Simulation summary

At the revPBE+D3 level, wolframite indium tantalate in P2/c, #13 shows a lattice parameter a of 4.859 Å, a b lattice parameter of 5.843 Å, a cell parameter along the c axis of 5.195 Å and a β angle of 91.33 °. When InTaO4 (P2/c) is measured, a = 4.826, b = 5.775, c = 5.155 Å (wolframite, powder XRD, on the paper's own axes).
At the LAK level, PbTaSe2 in P-6m2 shows a magnetization M of 0.00 μ_B/atom.
At the RPBE level, palmierite-type strontium phosphate shows a computed band gap of 5.29 eV.
According to DFT (PBE), tetragonal beryllium iodide in I4₁/acd, #142 (remark: it relaxed far from the starting structure) has a volume per atom of 38.8 Å³/atom. As measured, it has a volume of 33.01 Å³/atom (diffraction).
At the r2SCAN+rVV10 level, orthorhombic yttrium barium copper oxide in Pmmm, #47 (remark: the same as without the splitting, since it is a metal in r²SCAN+rVV10) shows a maximum Gamma-point phonon wavenumber with the LO-TO correction of 587 cm^-1.
At the B3LYP level, BeTe in F-43m shows an effective isotropic shear modulus μ of 42.8 GPa, an E_iso of 102 GPa, an isotropic Poisson ratio ν of 0.193, a second-order elastic constant C11 of 98.8 GPa, a second-order elastic constant C12 of 33.6 GPa and a second-order elastic constant C13 of 33.6 GPa. Experimentally, BeTe (F-43m) has a C11 of 89 GPa (film, Raman frequencies of folded acoustic phonons).
According to PBE+D3, TaCl3 in C2/m has a site-resolved spin magnetic moment of Ta of 0.00 μB.
At the r2SCAN meta-GGA level, ZrGeTe4 in Cmc21 shows a volume per atom of 31.4 Å³/atom. Measurements on it find a volume of 29.04 Å³/atom (150 K, diffraction).